r2SCAN-L gives TiNb2Si2C5 [P3m1] an average volume per atom of 12 A^3/atom.

r2SCAN predicts that HfZrSi2O8 [I-4] (+2.4% biaxial strain in the (001) plane) has an average volume per atom of 10 A^3/atom.

HSE06 gives Ag2 Au1 Cu1 Ga8 [I4/mmm] an average volume per atom of 19 A^3/atom.

PBEsol gives O5 Ta2 [Cmmm] an average volume per atom of 14 A^3/atom. Experiment gives O5 Ta2 (Pmmm) a volume of 12.73 Å³/atom (diffraction).

PET-OMAD-S (machine-learned potential) predicts that InGa2Al3Sb6 [Pmm2] has an average volume per atom of 30 A^3/atom.

PBEsol gives Ca1 O6 Pb2 Ru1 [R-3] an average volume per atom of 14 A^3/atom.

r2SCAN gives Ag1 Al1 Zr2 [Pmm2] an average volume per atom of 20 A^3/atom.

r2SCAN+rVV10+SOC gives Bi1 La1 Na2 S3 Te1 [Pm] (under uniaxial strain of -0.5% in the [001] direction) an average volume per atom of 26 A^3/atom.

PBEsol predicts that In1 Pt2 Zn1 [Pmm2] has an average volume per atom of 16 A^3/atom.

PET-OMat-S (machine-learned potential) gives Na1 Sc1 Te2 [R-3m] an average volume per atom of 29 A^3/atom.

mBEEF gives B4 Nb1 V1 [Pmmm] (SL with (m, n) = (1, 1)) an average volume per atom of 8 A^3/atom.

HSE06 gives Ag2 Ge1 Mn1 S4 [I-4] an average volume per atom of 22 A^3/atom.

r2SCAN+SOC predicts that Sc3TiRh2 [P4mm] has an average volume per atom of 19 A^3/atom.

CAM-B3LYP+SOC gives Br8 Hf1 Th1 [I-4m2] an average volume per atom of 31 A^3/atom.

PET-OMat-S (machine-learned potential) predicts that Ge1 Mg2 O4 [Imma] (under uniaxial strain of -1% in the [001] direction) has an average volume per atom of 11 A^3/atom. Experiment gives unstrained Ge1 Mg2 O4 (Fd-3m) a volume of 10.01 Å³/atom (diffraction).

PBEsol gives I6 Rh1 Tl1 Zn1 [P312] an average volume per atom of 36 A^3/atom.